First-principles data

formula & space group & system & method & V/N [Å3/atom] & expt. \\
\hline
CNNb₂ & P3m1, No. 156 & - & optB88-vdW & 13.9 & - \\
Ag & - & under an applied pressure of 4.5 GPa & SCC-DFTB (tight binding) & 18.5 & Ag (Fm-3m) at ambient pressure: volume = 16.87 Å³/atom (diffraction) \\